First-principles data

Formula	Space group	Case	observed	Functional	Remark	Result
tetragonal CaLa2Zn	P4/mmm	-	-	r2SCAN	-	lattice parameter along the a axis 3.872 Å; c-axis lattice parameter 9.077 Å
MnFe8Pt3	Cmmm	neutral Fe-on-Pt antisite (next to 10 Fe and 2 Mn), 24-atom cell	-	r2SCAN+SOC	not the ground state	density of states N(E) averaged over approximately E_F ± 0.4 eV 0.771 states/eV per atom; total spin magnetic moment of the cell 58.05 μ_B; largest single-site spin moment (m_max) 3.610 μ_B; magnitude of the largest atomic orbital magnetic moment 0.076 μ_B
Co2PdNi6	C2/m	-	-	PBEsol	-	isotropic aggregate V_P 6.132 km/s; shear sound speed (polycrystalline) 3.282 km/s; Debye temperature (elastic) 491.9 K
monoclinic Ga2Al2AsSb3	C2	Te_As center, 1 out of 4	-	PBEsol	-	calculated max. energy gap near E_F 0.586 eV; calculated energy gap between occupied and unoccupied states 0.000 eV
D011 nickel trialuminide	-	Fe_Al center (3-fold site), 1 out of 24	-	PBEsol	-	ΔE_sub 0.56 eV
monoclinic Cu8In6Sn6BiSb3	Pm	-	-	PBEsol	-	E_f 0.01 eV/atom
orthorhombic MgZnSe2(010) slab	Pmc21	7.1-Å-thick slab	-	PBEsol	-	E_vac − E_VBM 6.09 eV
monoclinic Bi3SbGa2Te9	Cm	-	-	optB88-vdW	doubtful: the gap is so narrow that the bands may be inverted	direction-averaged hole mass m_h (harmonic mean) 0.398 m_0
monoclinic In3Al2P5	Cm	-	-	r2SCAN+D4	-	electron effective mass 0.35 m_0
hexagonal InGaO3	-	Ca_In center, 1 out of 6	-	TPSS	doubtful: it includes the strain energy of another functional's geometry	ΔE_sub -0.93 eV
kagome-staircase nickel orthovanadate	-	Al_V center, 1 out of 4	undoped Ni3V2O8 (Kagome staircase, Cmce): band gap = 2.29 eV (single crystal, 300 K, optical absorption)	HSE06	-	calculated max. energy gap near E_F 0.991 eV; calculated energy gap between occupied and unoccupied states 0.764 eV; total spin magnetic moment of the cell 10 μ_B; largest single-site spin moment (m_max) 1.712 μ_B
Nb2RhAl3	P63/mmc	neutral Rh vacancy, 36-atom cell, from the pure elements	-	HSE06	doubtful: it includes the strain energy of another functional's geometry	energy of formation 3.49 eV
orthorhombic Co2PtNi4(010) slab	Imm2	8.7-Å-thick slab	-	r2SCAN-L	-	net spin moment 0.98 μ_B/atom
TiPd9Al2	P4/mmm	neutral Pd vacancy (site 2 of 4), 48-atom cell	-	r2SCAN	-	density of states N(E) averaged over approximately E_F ± 0.4 eV 0.503 states/eV per atom
monoclinic Ca5MgS6	C2/m	In_Ca center (site 1 of 3), 5% In doping	-	r2SCAN	-	lattice parameter along the a axis 6.891 Å; lattice parameter b 11.92 Å; c-axis lattice parameter 6.887 Å; ⟨d_NN⟩ (dopant site, 6-fold coordination) 2.859 Å; relative change in mean atomic volume 0.120 %
ScBN2	P3m1	(11-20) surface, 4.6 Å film	-	vdW-DF-cx	-	calculated VBM–CBM gap 1.33 eV
MnNiF6	R-3	(11-20) surface, 9.9 Å film	-	r2SCAN	-	surface energy γ 1.15 J m⁻²
4Hb-tantalum disulfide	-	-	-	r2SCAN-L	-	density of states N(E) averaged over approximately E_F ± 0.4 eV 0.528 states/eV per atom
In2Se	P63/mmc	(0001) surface, 5.6 Å film	-	PBEsol	-	E_vac − E_VBM 4.68 eV
monoclinic CaBi2O4	C2/m	-	-	PBEsol	-	mean atomic volume 17.1 Å³/atom
trigonal Hf3Ti2Se10	P-3m1	Cl_Se center (site 3 of 5), 1 out of 30	-	rVV10	-	ΔE_sub -0.75 eV
monoclinic CdGePAs	Cc	-	-	SevenNet-0 (machine-learned potential)	-	bulk modulus 56 GPa
monoclinic Ag5Te2S	C2/c	-	-	r2SCAN	-	E_f -0.03 eV/atom
WRu2Ga	P4/mmm	-	-	r2SCAN	-	lattice parameter along the a axis 2.985 Å; c-axis lattice parameter 6.311 Å; D_calc 13.46 g/cc; mean nearest-neighbor separation 2.615 Å; minimum interatomic distance 2.594 Å
Nb2WMo2S10	-	Fe substituting for Mo (site 2 of 2) in a sheet, 1 in 4	-	rev-vdW-DF2	-	vacuum work function 6.00 eV
tetragonal Pt2Ag3(101) slab	I4/mmm	5.5-Å-thick slab	-	r2SCAN	-	calculated VBM–CBM gap 0.00 eV
Pd6InBi2	P-62m	(10-10) surface, 19.5 Å film	-	r2SCAN	-	vacuum work function 4.34 eV
tetragonal CaMgLaAg	P4mm	-	-	HSE06	-	density of states N(E) averaged over approximately E_F ± 0.4 eV 0.694 states/eV per atom
tetragonal Ca8Y(001) slab	I4/mmm	5.4-Å-thick slab	-	LDA	-	vacuum work function 2.51 eV
monoclinic Ba2SrPt7B2	C2/m	neutral B_i center, 36 atoms per supercell, pure elements as reference	-	r2SCAN	-	energy of formation 1.01 eV
rock-salt zirconium carbide	-	Gd_Zr center, 1 out of 16	-	HSE06	-	density of states N(E) averaged over approximately E_F ± 0.4 eV 0.136 states/eV per atom; degree of spin polarisation around E_F 0.54 %; total spin magnetic moment of the cell 6.939 μ_B; largest single-site spin moment (m_max) 6.962 μ_B
orthorhombic Zr3Ti2N5(010) slab	Immm	6.7-Å-thick slab	-	SOGGA	-	calculated VBM–CBM gap 0.00 eV